{"compound": "BaFe2HfO6", "space_group": "R3", "method": "SCAN", "net magnetic moment μ [μ_B/atom]": 0.00}
{"compound": "SrCaRuO₄", "space_group": "I4mm", "method": "DFT (PBE)", "cell volume per atom [Å³/atom]": 13.3}
{"compound": "C15 ZrV₂", "space_group": "Fd3̄m", "method": "DFT (r2SCAN)", "cell parameter a [Å]": 7.331, "crystal density [g/cm3]": 6.510, "average nearest-neighbor distance [Å]": 2.741, "shortest bond length from Zr to its first coordination sphere [Å]": 3.039, "longest Zr–neighbour distance in the first coordination sphere [Å]": 3.175, "measured": "a = 7.44 Å (C15, X-ray diffraction), density = 6.4 g/cm³"}
{"compound": "alpha-quartz SiO2", "space_group": "P3221", "system": "+1.2% biaxial strain in the (0001) plane", "method": "DFT (PBEsol)", "remark": "without LO-TO splitting", "ω_max(Γ) [cm^-1]": 1144, "measured": "unstrained SiO2 (P3221): highest zone-centre phonon = 1157 cm⁻¹ (1.5 K, infrared reflectivity fit)"}
{"compound": "Tl₅Cl₉", "space_group": "R3̄c", "system": "pressurized to 6 GPa", "method": "DFT (r2SCAN)", "electron effective mass m* [m_e]": 0.36}
{"compound": "MgTiO₃", "space_group": "C2/m", "system": "under biaxial strain of +2% in the (001) plane", "method": "DFT (r2SCAN)", "cell volume per atom [Å³/atom]": 10.7, "measured": "unstrained MgTiO3 (R-3): volume = 10.26 Å³/atom (diffraction)"}
{"compound": "Zn2SSe", "space_group": "P-4m2", "system": "+0.5% biaxial strain in the (001) plane", "method": "Stillinger-Weber (force field)", "cell volume per atom [Å³/atom]": 21.6}
{"compound": "B2NSb", "space_group": "P-6m2", "method": "rev-vdW-DF2", "heat of formation [eV per atom]": 1.54}